DFT results

## ordered InP<sub>0.5</sub>Sb<sub>0.5</sub> [R3m, rhombohedral]
DFT (r2SCAN) results
cell volume per atom: 30.3 Å^3/atom

## rock-salt potassium iodide, at 1.5 GPa
DFT (LDA) results
cell volume per atom: 36.9 Å^3/atom
measured: KI (Fm-3m) at ambient pressure: volume 43.78 Å³/atom (diffraction)